When cubic diamond (C) is calculated with WC, the electron effective mass is 0.39 m₀. In experiments on it, the electron mass is 0.386 m_e (diamond, single crystal, conductivity, time-resolved cyclotron resonance).
When W3Nb2 (space group No. 166) is calculated with optB86b-vdW, the calculated energy gap is 0.0 eV.
We ran LDA on tetragonal rutile SnO2 (+0.75% biaxial strain in the (001) plane) and found that its V/N is 12 Å³/atom. As measured, unstrained SnO2 (P42/mnm) has a volume of 11.91 Å³/atom (diffraction).
We ran PBEsol on Al2PAs (space group No. 156) (+1.2% biaxial strain in the (11-20) plane) and found that its a-axis length is 3.961 angstrom, its c-axis length is 6.541 angstrom, its density is 3.016 g/cc, its mean nearest-neighbour distance is 2.408 angstrom, its minimum distance from P to its nearest neighbors is 2.397 angstrom and its distance from P to its farthest first-shell neighbor is 2.411 angstrom.
When CsCl-type TiRu is calculated with PBEsol, the c44 is 94.44 GPa, the Poisson's ratio ν_H in the Hill approximation is 0.285, the isotropic aggregate V_P is 6.684 km/s, the S-wave velocity of the polycrystalline material is 3.662 km/s and the θ_D from elastic constants is 502.9 K.
When rock-salt SnSb (space group No. 225) is calculated with r2SCAN, the c44 is 19.96 GPa, the ħω_p (directional average) is 8.662 eV, the ⟨ρλ⟩ (orientational average) is 9.902 10⁻¹⁶ Ω m², the Poisson's ratio ν_H in the Hill approximation is 0.274, the isotropic aggregate V_P is 3.770 km/s and the S-wave velocity of the polycrystalline material is 2.104 km/s.
When L10 PtZn is calculated with PBEsol, the V/N is 14 Å³/atom. As measured, it has a volume of 14.40 Å³/atom (diffraction).
When Al2GaN3 (space group No. 139) is calculated with PBEsol, the c33 is 410.6 GPa, the c44 is 268.9 GPa, the Poisson's ratio ν_H in the Hill approximation is 0.193, the isotropic aggregate V_P is 9.871 km/s, the S-wave velocity of the polycrystalline material is 6.087 km/s and the θ_D from elastic constants is 972.5 K.